trigonal Nb2WSi3C6 in #156 was studied in r2SCAN meta-GGA, where its volume equals 12.1 Å³ per atom.
rhombohedral Nb2GaC in #160 was studied in DFT-LDA, where its volume equals 13.8 Å³ per atom.
rhombohedral Mg2Sc3MnS8 in #166 was studied in PET-OMat-S (machine-learned potential), where its volume equals 21.3 Å³ per atom.
Within PET-OMat-S (machine-learned potential), trigonal Ta2TiSi3C6 in #156 (biaxial ε_∥ = +1%, (11-20) plane) is found to have a volume of 12.4 Å³ per atom.
Within PET-OMat-S (machine-learned potential), tetragonal Sc3IrRhPb in #139 (I4/mmm ordered phase, 100% dissimilar pairs) is found to have a volume of 19.7 Å³ per atom.
Within PET-MAD-S 1.6 (machine-learned potential), Pb2I3Br in P-3m1 is found to have a volume of 36.7 Å³ per atom.
Within PET-MAD-S 1.6 (machine-learned potential), tetragonal Sr2Mg5Si3 in #99 is found to have a volume of 24.0 Å³ per atom.
tetragonal BiOBr in #129 (biaxial ε_∥ = -4.5%, (001) plane) was studied in rev-vdW-DF2, where its volume equals 20.7 Å³ per atom. In experiments on unstrained BiOBr (P4/nmm), the volume is 20.64 Å³/atom (diffraction).